Task: estimate the PET-MAD-S 1.6 (machine-learned potential) result for B2AsSb (R3m).
Answer: atomic volume 15.9 Å³/atom

Q: What does PBE give for niobium substituting for tin (site 2 of 2) in CdZnSn2Sb4 (I-4) (1 out of 8)?
A: The lattice parameter a is 6.508 angstrom, the lattice constant c is 12.90 angstrom, the average bond length at the dopant site (4 nearest neighbors) is 2.723 angstrom and the atomic volume change ΔΩ/Ω_0 is -0.823 %.

Q: What does PBE give for a TiRu2Cu(1 1 0) slab (P4/mmm) (4.3-Å-thick slab)?
A: The electron work function is 3.72 eV.

Task: estimate the revPBE result for IrCoPd2As2 (Pmn2_1) (remark: doubtful: it includes the strain energy of another functional's geometry).
Answer: E_f -0.22 eV/atom

Task: estimate the LDA result for SrAl2Si2 (P-3m1).
Answer: DOS near E_F (about ±0.4 eV) 0.158 states/eV per atom

In the lab, bulk LuNi2B2C (I4/mmm) shows a band gap of 0 eV (a metal, no gap).
Q: What does PBEsol give for the (1 0 0) face of LuNi2B2C (lutetium nickel borocarbide) (I4/mmm) (7.0-Å-thick slab)?
A: The calculated VBM–CBM gap is 0.00 eV.

Q: What does LDA give for AgLiS (Cmcm)?
A: The atomic volume is 17.3 Å³/atom.

Q: What does PET-MAD-S 1.6 (machine-learned potential) give for the (11-20) surface of CuPt-ordered In2PAs (R3m) (4.2 Å film)?
A: The surface energy is 0.53 J/m^2.

Task: estimate the PBEsol result for lead substituting for gallium in Y2GaAlN4 (P2/m) (1 out of 4).
Answer: lattice parameter a 5.477 angstrom, cell parameter along the b axis 3.266 angstrom, lattice constant c 5.630 angstrom, average bond length at the dopant site (6 nearest neighbors) 2.320 angstrom and atomic volume change ΔΩ/Ω_0 2.691 %

Task: estimate the AM05 result for a neutral N vacancy (next to 6 Nb) in ZrNb3C2N2 (P3m1) (32-atom cell).
Answer: DOS near E_F (about ±0.4 eV) 0.378 states/eV per atom

In experiments on Bi (R-3m), the volume is 35.38 Å³/atom (diffraction).
Q: What does PBEsol give for rhombohedral Bi (R-3m)?
A: The atomic volume is 34.4 Å³/atom.

Task: estimate the r²SCAN result for a Ni2GeSi(0 1 0) slab (Pmc2_1) (11.3-Å-thick slab).
Answer: electron work function 4.38 eV

Q: What does r²SCAN+D3(BJ) give for phosphorus substituting for germanium (site 1 of 7) in SnGe7C4 (Cm) (1 out of 21) (remark: doubtful: it includes the strain energy of another functional's geometry)?
A: The energy of substitution is 1.10 eV.

Experiment gives GaP0.5As0.5 (alloy, F-43m) a band gap of 2.05 eV.
Task: estimate the PBE result for CuPt-ordered Ga2PAs (R3m).
Answer: calculated VBM–CBM gap 0.67 eV

Task: estimate the revPBE result for a NaHg2(10-10) slab (P6/mmm) (4.5-Å-thick slab).
Answer: electron work function 2.61 eV

Q: What does PBEsol give for a neutral vacant gallium site (site 1 of 2) in InGa2Al3N6 (P3m1) (supercell size: 36 atoms) (remark: doubtful: the moment doesn't fit the electron count, so bands are partly filled on this k-mesh)?
A: The total magnetic moment per cell is 2.36 μ_B and the highest spin moment of any atom is 0.500 μ_B.

Q: What does r²SCAN+D3(BJ) give for a two-dimensional crystal of O1-cobalt dioxide (3L)?
A: The DOS near E_F (about ±0.2 eV) is 0.656 states/eV per atom, the spin polarization near the Fermi level is -97.32 % and the highest spin moment of any atom is 0.717 μ_B.

Q: What does HSEsol give for a slab model of the (110) surface of CsI (cesium iodide) (ca. 11 Å thick, outermost cesium exchanged for potassium)?
A: The electron affinity (EA) is 1.94 eV.

Task: estimate the PBEsol result for Cs2TiPCl (P-6m2).
Answer: atomic volume 35.8 Å³/atom

Task: estimate the PBE result for the (11-20) surface of TiMoN2 (P63/mmc) (4.3 Å film).
Answer: surface energy 2.36 J/m^2

Q: What does r²SCAN+SOC give for a PbSiGe2(1 0 0) slab (Pmn2_1) (10.5-Å-thick slab) (remark: doubtful)?
A: The DOS near E_F (about ±0.2 eV) is 0.111 states/eV per atom.

Q: What does LDA give for germanium substituting for indium (site 2 of 2) in In2GaP3 (P3m1) (1 out of 8) (remark: doubtful)?
A: The energy of substitution is 0.94 eV.

Task: estimate the HSE06@PBE result for a two-dimensional crystal of PdPtCl4 (Pc) (1 monolayer).
Answer: calculated VBM–CBM gap 2.64 eV

Q: What does optB86b-vdW give for a two-dimensional crystal of SbVSe4 (P2/m) (1 monolayer)?
A: The magnetization M is 0.13 μ_B/atom.